Computed values

crystal	symmetry	functional	mean atomic volume [Å³ per atom]	measured
NaLuTe2	P-3m1, #164	r2SCAN+rVV10	30.2	-
AcPdSi3	I4mm, #107	DFT-r2SCAN	19.3	-
C18H24FeN14O6	R-3	r2SCAN+rVV10	9.3	-
Ba2La2MgTi3O12	P-3, #147	DFT-r2SCAN	12.5	-
cadmium oxide	R3m, #160	DFT-r2SCAN	16.3	CdO (Fm-3m): volume 12.95 Å³/atom (diffraction)
Ni5Cu2Zn4	P-1, #2	DFT-r2SCAN	11.5	-
Rb2ScSi4O10F	I4/m	DFT-r2SCAN	14.8	volume 14.63 Å³/atom (298 K, diffraction)
Ca2LaAg	P4mm, #99	DFT-r2SCAN	34.2	-